| crystal | space group | case | functional | remark | result | measured |
|---|---|---|---|---|---|---|
| LaLuTa2O8 | No. 3 | - | DFT (PBEsol) | - | mixing energy relative to LuTaO4 and LaTaO4 in the P2/c structure 17.95 meV atom⁻¹ | - |
| Sn2GeSi | P3m1 | - | DFT-LDA | - | mean density of states in a window of roughly ±0.4 eV centred on EF 0.114 states/eV per atom | - |
| Ag6ZnIn | No. 123 | neutral point defect v_Zn, 32-site supercell | DFT (PBE) | - | mean outward NN displacement Δr around the defect -0.013 Å; maximum displacement of a host atom from its unrelaxed position 0.048 Å | - |
| NbPO5 | No. 129 | - | r2SCAN meta-GGA | - | mean atomic volume 12.1 Å³/atom | NbPO5 (P4/n): volume = 11.97 Å³/atom (298 K, diffraction) |
| Pb4SnS3Te2 | No. 107 | (010) surface plane, 6.2-Å-thick slab | optB88-vdW | - | theoretical Eg^dir 0.669 eV | - |
| LuGaO3 | R3c | (11-20) surface, 10.8 Å film | r2SCAN meta-GGA | - | theoretical Eg^dir 3.381 eV | - |
| FeNbS4 | No. 187 | neutral point defect H_i, 24-atom supercell, referenced to the pure elements | rVV10 | - | ΔEf 1.47 eV | - |
| PbCdSSe | No. 160 | neutral point defect v_Pb, 28-site supercell | HSE06 hybrid DFT | doubtful | cell spin magnetic moment 2 μB | - |
| Zn4SSeTe2 | P3m1 | (11-20) surface, 10.2 Å film | DFT (PBEsol) | - | mean nearest-neighbour (NN) spacing 2.425 Å; vertical distance between the film's topmost and bottommost nuclei 9.010 Å; minimum distance between any two atoms 2.233 Å | - |
| TaNbCN | R-3m | (11-20) surface, 4.7 Å film | r2SCAN meta-GGA | - | workfunction 4.06 eV | - |
| Ge2Si3 | No. 12 | (001) surface plane, 16.0 Å layer with hydrogen surface passivation | DFT (PBE) | - | theoretical Eg^dir 0.813 eV | - |
| InGaSb2 | P-4m2 | neutral Sb vacancy (next to 2 Ga and 2 In), 24-atom cell, from the pure elements | r2SCAN meta-GGA | doubtful: it includes the strain energy of another functional's geometry | ΔEf 2.58 eV | - |
| W2MoS6 | - | ultrathin sheet | DFT (PBEsol) | - | unit cell dimension a 3.144 Å; cell length b 16.34 Å; vertical distance between the top and bottom atoms 3.131 Å | - |
| ZrTi3N4 | No. 12 | - | r2SCAN meta-GGA | - | unit cell dimension a 5.301 Å; cell length b 3.062 Å; length of lattice vector c 10.17 Å; D_calc 5.940 g/cm³; mean nearest-neighbour (NN) spacing 2.149 Å; average distance from Zr to its 6 nearest neighbors 2.255 Å | - |
| NiCu3 | R-3m | (11-20) surface, 5.0 Å film | DFT (PBEsol) | - | mean nearest-neighbour (NN) spacing 2.405 Å; vertical distance between the film's topmost and bottommost nuclei 3.617 Å; minimum distance between any two atoms 2.354 Å | - |
| IrPd2 | No. 65 | (010) surface plane, 11.6-Å-thick slab | DFT (PBE) | - | surface energy per unit area 2.44 J m⁻² | - |